First-principles data

Experiment gives CuGaSe2 (I-42d) a formation enthalpy of -316.6 kJ/mol. According to DFT (r2SCAN), CuAu-type CuGaSe2 has an enthalpy of formation of -0.57 eV/atom.

According to r²SCAN+D3(BJ), Pt3Cu2 (space group R-3m, rhombohedral) has an average volume per atom of 13.7 Å3/atom.

According to TPSSh, GaAlB2N4 (space group Cm) has a theoretical band gap of 4.73 eV.

At the DFT-PBEsol level, InSbO3 (space group R3m, rhombohedral) shows a hole eff. mass (directional harmonic avg.) of 1.892 m0, a G_VRH of 24.44 GPa, a polycrystalline Young's modulus (Hill) of 66.48 GPa, a C11 of 157.2 GPa and a C12 of 100.3 GPa.

At the PET-OMat-S (machine-learned potential) level, CaYIr4 (space group F-43m, cubic) (remark: without LO-TO splitting) shows a highest-frequency Γ mode without LO–TO splitting of 221 cm⁻¹.

At the DFT (r2SCAN) level, GaAl6Sb3As4 (space group C2/m, monoclinic) shows an average volume per atom of 20.6 Å3/atom.

According to vdW-DF2, CsCl-type YAl has an average volume per atom of 24.6 Å3/atom.

When GaSe (hexagonal layered (beta), P63/mmc) at ambient pressure is measured, the highest zone-centre phonon is 306.4 cm⁻¹ (single crystal, Raman scattering). According to rev-vdW-DF2, beta-GaSe (space group P63/mmc) (at 2 GPa) (remark: without LO-TO splitting) has a highest-frequency Γ mode without LO–TO splitting of 309 cm⁻¹.

At the hybrid DFT (HSE06) level, K2TlVSe4 (space group I-42m, tetragonal) (at a pressure of 1.5 GPa) shows a theoretical band gap of 2.08 eV.

According to PET-OMat-S+D3(BJ) (machine-learned potential), ordered GaI0.5Br0.5 (space group C2/m, monoclinic) has an average volume per atom of 34.5 Å3/atom.

At the DFT (LDA) level, ZrPtGe (space group F-43m) (remark: doubtful: it includes the strain energy of another functional's geometry) shows an enthalpy of formation of -1.04 eV/atom.

At the hybrid DFT (HSE06) level, La2Rh2Ag (space group P2/m, monoclinic) shows a ΘD (elastic) of 183.3 K.

At the HISS level, HfNb2 (space group Cmcm, orthorhombic) (using the TiNb2 cell parameters) shows a density of electronic states g(E) within roughly 0.2 eV on either side of the Fermi level of 0.798 states/eV per atom.

According to HSE06+D3(BJ), H2AlCl5 (space group P1, triclinic) has a theoretical min. direct gap of 6.862 eV.

According to v2-sregTM, LaZn2GaGe (space group Imm2) has a density of electronic states g(E) within roughly 0.2 eV on either side of the Fermi level of 0.279 states/eV per atom.

According to DFT (r2SCAN), MgAu2SiSSe3 (space group Cm, monoclinic) has a hole eff. mass (directional harmonic avg.) of 0.502 m0.